First-principles data

With MN12-SX, we obtain for C3GeSi4 (I-42m, no. 121) a calculated band gap Eg of 0.9 eV.
Calculations on CsLiMgO2 (C2/m, no. 12) with HSE06 yield a calculated smallest valence-to-conduction band gap at the same k-point of 5.069 eV.
With PBEsol, we obtain for HfN2Nb (P6_3/mmc, no. 194) an average volume per atom of 11 Å3/atom.
Calculations on Ge2V (P6_222, no. 180) with r²SCAN-L yield a formation energy from the elements of -0.1 eV atom⁻¹.
Calculations on F2OSeY2 (R-3m, no. 166) with r2SCAN yield a lowest Γ-point phonon frequency excluding acoustic modes (imaginary reported as negative) of 70.20 cm-1.
Calculations on Al2BiSbO8 (Immm) with PBEsol yield a calculated band gap Eg of 0.4 eV.
Calculations on Ge4SSe2Te (Cmmm) with r2SCAN yield a lowest Γ-point phonon frequency excluding acoustic modes (imaginary reported as negative) of -132.3 cm-1.
With TM, we obtain for MnPd5 (P-62m) (+2.25% shear strain between [1-100] and [11-20]) (remark: not the ground state) a N(E) within ~0.2 eV of EF of 1.206 states/eV per atom, a spin polarisation near the Fermi level of 6.91 % and a maximum local spin moment of 3.946 μ_B.
Calculations on AsNbPW (Imm2, no. 44) with r²SCAN+D3(BJ)-ATM yield an average volume per atom of 16 Å3/atom.
With rVV10, we obtain for SnV2 (I4/mmm, no. 139) a N(E) within ~0.2 eV of EF of 0.705 states/eV per atom and a mean Fermi speed of 3.160 10⁵ m/s.
With r2SCAN, we obtain for Mg2Pb3S3Se2 (R-3m, no. 166) (biaxially strained by +2% in the (10-10) plane, cell otherwise fixed) (remark: without LO-TO splitting) an ω_max(Γ) of 293 cm-1.
In experiments on SrC6 (P63/mmc), the highest zone-centre phonon is 1501 cm⁻¹ (polycrystal, Raman). Calculations on SrC6 (R-3m) with PBEsol (remark: without LO-TO splitting) yield an ω_max(Γ) of 1463 cm-1.